## Mg₃P₂ (#12), ε_biax = -2.4% in the (001) plane
DFT-PBEsol results
atomic volume: 19.1 Å³ per atom
experiment: unstrained Mg3P2 (Pn-3m): volume 20.75 Å³/atom (diffraction)

## Ti4FePd3 (P4/mmm)
DFT-PBEsol results
atomic volume: 14.4 Å³ per atom

## urea (CH₄N₂O) (#113), under 3 GPa
DFT (LDA) results
atomic volume: 7.3 Å³ per atom
experiment: CH4N2O (P-421m) at ambient pressure: volume 9.11 Å³/atom (293 K, diffraction)

## Ba₄Mg₃Zn (#123), ε_biax = -1.2% in the (001) plane
PET-MAD-S 1.6 (machine-learned potential) results
atomic volume: 39.1 Å³ per atom